{"formula": "ordered HgSe0.75S0.25", "sg": "Amm2", "xc": "r2SCAN", "volume per atom [Å^3/atom]": 30.1}
{"formula": "Fe3Ge", "sg": "Fm-3m", "case": "+2.4% uniaxial deformation along [111]", "xc": "HSE06", "volume per atom [Å^3/atom]": 12.7, "experiment": "unstrained Fe3Ge (P63/mmc): volume = 12.21 Å³/atom (diffraction)"}
{"formula": "Lu2OSeF2", "sg": "R-3m", "case": "+1% biaxial strain in the (11-20) plane", "xc": "SevenNet-l3i5 (machine-learned potential)", "volume per atom [Å^3/atom]": 15.0}
{"formula": "HfGe", "sg": "P63/mmc", "xc": "LDA", "volume per atom [Å^3/atom]": 18.8}
{"formula": "TaPtRhZn", "sg": "I-4m2", "xc": "SevenNet-l3i5 (machine-learned potential)", "volume per atom [Å^3/atom]": 15.3}
{"formula": "ordered Cd0.25Hg0.5Zn0.25Te", "sg": "P-4m2", "case": "biaxially strained by +2% in the (110) plane", "xc": "PBEsol+D3", "volume per atom [Å^3/atom]": 31.9}
{"formula": "Al5P3Se3", "sg": "Pmm2", "xc": "LDA", "volume per atom [Å^3/atom]": 21.8}
{"formula": "SrNiSi", "sg": "P4/nmm", "xc": "r2SCAN+rVV10", "volume per atom [Å^3/atom]": 23.1}